Computed values

compound & space group & system & lab value & method & energy of formation [eV per atom] \\
\hline
antiperovskite Co3SnC & - & - & - & r2SCAN & 0.15 \\
Ca2PbSnTe4 & I-4m2 & - & - & HSE06 & -1.09 \\
ZrSbSe & Immm & - & - & r2SCAN+rVV10 & -1.10 \\
Sc3RhAl3Si2 & P-62m & - & - & r2SCAN & -0.90 \\
AgSb4Se7 & P-3m1 & - & - & r2SCAN+rVV10 & -0.25 \\
LaNi2H6 & P6/mmm & - & - & r2SCAN & -0.46 \\
layered Li2MnO3 & C2/m & - & formation enthalpy -1230 kJ/mol, or -2.13 eV/atom (powder, quoted experimental value) & r2SCAN+U & -2.20 \\
ThMgSi2 & I41/amd & - & - & r2SCAN & -0.53 \\
CoN & F-43m & - & - & r2SCAN & 0.15 \\
Sr2Pt7Al12 & P-6 & - & - & r2SCAN & -1.00 \\
Fe5GaGe2 & P2/c & - & - & r2SCAN & 0.08 \\
Au3HfTe4 & P-43m & - & - & r2SCAN+rVV10 & -0.35 \\
K2NaH2IO6·4H2O & P-1 & - & - & r2SCAN & -1.15 \\
Bi2Te3-type In2Te3 & - & - & In2Te3 (F-43m): formation enthalpy -191.7 kJ/mol & rev-vdW-DF2 & -0.24 \\
LaNiAs2 & P21/m & no spin & - & r2SCAN & -1.00 \\
Zr6Ru7Ga16 & Fm-3m & - & - & r2SCAN & -0.52 \\